Computed values

[rev-vdW-DF2] trigonal H2NiO2 in #164, initial space group C2/m: V/N = 7.6 Å³ per atom; vs measured: volume 7.80 Å³/atom (293 K, diffraction)
[r2SCAN] tetragonal P2O2Te in #139: computed energy band gap = 0.00 eV
[PBE] tetragonal Cr2PrSb in #141: enthalpy of formation = 0.21 eV atom⁻¹
[PET-OMat-S (machine-learned potential)] monoclinic Mg3Cd3S5Se in #8: enthalpy of formation = -1.01 eV atom⁻¹
[PBEsol] orthorhombic MoW2O9 in #65, (001) plane strained biaxially by -4.5%: V/N = 13.8 Å³ per atom
[PBEsol] La2FeAlO6 in R-3, +1% biaxial strain in the (0001) plane, other dimensions held: mean nearest-neighbor separation = 2.020 Å, shortest center-to-vertex distance in the La coordination polyhedron = 2.469 Å, maximum first-shell bond length around lanthanum = 2.469 Å
[r2SCAN] orthorhombic tridymite (silicon(IV) oxide) in #20 (remark: doubtful): harmonic mean of the directional hole effective masses = 2.701 m_0
[PBE] MoSnNb2S8, isolated sheet, uniaxial ε = +3.2% along the shortest lattice translation: E_vac − EF = 5.95 eV
[TPSS] trigonal Bi2Mg2Ba in #164: harmonic mean of the directional hole effective masses = 0.129 m_0
[r2SCAN] tetragonal ordered Ba0.5Sr0.5HfO3 in #123: computed Eg^dir = 4.322 eV
[HSE06@PBE] BaZrO3 in P4mm, on the lattice of PbZrO3: computed Eg^dir = 5.227 eV; vs measured: unstrained BaZrO3 (cubic perovskite, Pm-3m): smallest direct gap 5.3 eV (Gamma-Gamma)
[PET-OMAD-S (machine-learned potential)] WMoGe2Si2 in C2/m, -1.5% biaxial strain in the (010) plane: E_strained − E_unstrained = 8.722 meV atom⁻¹, ⟨σ∥⟩ (tension positive) = -6.822 GPa
[PET-OMAD-S (machine-learned potential)] orthorhombic ordered Zn0.5Hg0.5Se0.5Te0.5 in #25: V/N = 28.2 Å³ per atom
[PBEsol] B11 AgTi in #129, +0.75% axial strain in the [100] direction: mean density of states in a window of roughly ±0.2 eV centred on EF = 0.445 states/eV per atom, average electron speed at the Fermi level = 4.112 10⁵ m/s, E_strained − E_unstrained = 0.330 meV atom⁻¹, uniaxial stress (tension positive) = 1.147 GPa
[PBE+D3(BJ)] tetragonal CuAgCl2 in #115: lowest zone-centre optic mode frequency (negative when imaginary) = -49.22 cm-1
[PBE] ThCr2Si2-type Co2TlS2 in I4/mmm: ⟨ρλ⟩ (orientational average) = 15.56 10⁻¹⁶ Ω m², basal-plane resistivity scaling figure of merit (ρ0λ) = 11.45 10⁻¹⁶ Ω m², ρ0λ along c = 55.33 10⁻¹⁶ Ω m²